Y-Bi compound Y5Bi3 [P63/mcm], with the lattice vectors of Y5Sb3; GGA-PBEsol; mean nearest-neighbour (NN) spacing: 3.050 Å; mean bond length between the Bi site and its 11 nearest neighbours: 3.270 Å
Sn4S5Se3 [Cm], Cm order with 33% unlike pairs; PBE+D3(BJ); calculated direct band gap: 0.635 eV; vs measured: SnS1.25Se0.75 (alloy, P-3m1): optical gap = 1.71 eV (300 K, piezoreflectance)
Hg2ZnSTe2 [P3m1]; r2SCAN+D3(BJ); bulk modulus B0: 47 GPa
WGeSi [Cm]; SevenNet-0 (machine-learned potential); bulk modulus B0: 166 GPa
InAl3As4 (indium aluminum arsenide) [P-43m], under uniaxial strain of +0.75% in the [001] direction; GGA-PBE; frequency of the lowest Γ-point optical mode (negative values denote imaginary frequencies): 68.59 cm^-1
Ti4Ru2CN [P-3m1], with the lattice vectors of Ti4Mo2CN; GGA-PBE; DOS near EF (about ±0.2 eV): 0.690 states/eV per atom
fluorite-type CoSi2 [Fm-3m]; GGA-PBE; unit-cell parameter a: 5.372 Å; density: 4.933 g/cm³; mean nearest-neighbour (NN) spacing: 2.326 Å; vs measured: a = 5.376 Å (fluorite type), density = 4.9 g/cm³ (cubic, 298 K)
rutile TiO2, 7.5 GPa; HSE; calculated direct band gap: 3.373 eV; vs measured: TiO2 (rutile, P42/mnm) at ambient pressure: smallest direct gap = 3.2 eV
LiBGeO4 [I-4]; GGA-PBE; mean atomic volume: 10.3 Å³/atom; vs measured: volume = 9.99 Å³/atom (diffraction)
Ge2SSe [R-3m]; LDA; mean atomic volume: 19.8 Å³/atom
KAuS (potassium gold sulfide) [Cmcm], under uniaxial strain of -1.6% in the [001] direction; r²SCAN; mean atomic volume: 27.4 Å³/atom; vs measured: unstrained KAuS (Cmcm): volume = 26.89 Å³/atom (diffraction)
InGaS2 [P-6m2], on the lattice of InGaSe2; PBE0@PBE; calculated direct band gap: 1.889 eV
GeSi5 [I-4m2]; Tersoff (force field) (remark: without LO-TO splitting); maximum zone-center phonon frequency (no LO-TO splitting): 525 cm^-1
KTaO3 (potassium tantalum oxide) [Cmcm]; GGA-PBEsol; density: 4.511 g/cm³; mean nearest-neighbour (NN) spacing: 2.022 Å; unit-cell parameter a: 7.690 Å; b-axis lattice constant: 8.930 Å; lattice constant c: 5.748 Å; mean bond length between the K site and its 4 nearest neighbours: 2.575 Å; vs measured: KTaO3 (perovskite type, Pm-3m): density = 7.013 g/cm³ (X-ray cell volume)
Sr2BiNbO6 (strontium bismuth niobium oxide) [P4/mmm]; GGA-PBE; E_f: -2.28 eV/atom
PbTiO2S [Amm2]; GGA-PBE (remark: doubtful); effective mass of electrons: 0.80 m_e
TaNbC2 (tantalum niobium carbide) [P3m1], with the lattice vectors of TaNbN2; GGA-PBEsol; DOS near EF (about ±0.2 eV): 0.672 states/eV per atom; ⟨vF⟩: 4.050 10⁵ m/s
SnGe6Si [P3m1], under uniaxial strain of +1.5% in the [0001] direction; GGA-PBEsol; mean atomic volume: 24.0 Å³/atom
α-LiGaO2, under uniaxial strain of +1.2% in the [11-20] direction; r²SCAN; calculated band gap: 4.72 eV; vs measured: unstrained LiGaO2 (orthorhombic, Pna21): band gap = 5.6 eV
TaVS5 (tantalum vanadium sulfide) [Pm]; LDA; net spin moment: 0.00 Bohr magnetons per atom
WSiC2 [R3m], +2.25% axial strain along [0001] at fixed cross-section; GGA-PBEsol; mean nearest-neighbour (NN) spacing: 1.944 Å; shortest W–X distance (X in the first shell): 2.034 Å; maximum first-shell W–neighbour separation r_max: 2.164 Å
SnGeSSe [Pmc21], (001)-plane biaxial strain: +1%; rev-vdW-DF2; calculated direct band gap: 0.823 eV
Li4CrF7 (lithium chromium fluoride) [F-43m]; PBE+U; highest spin moment of any atom: 2.920 Bohr magnetons
Mg4CdO5 (magnesium cadmium oxide) [I4/m]; PBE+D3(BJ); calculated band gap: 2.27 eV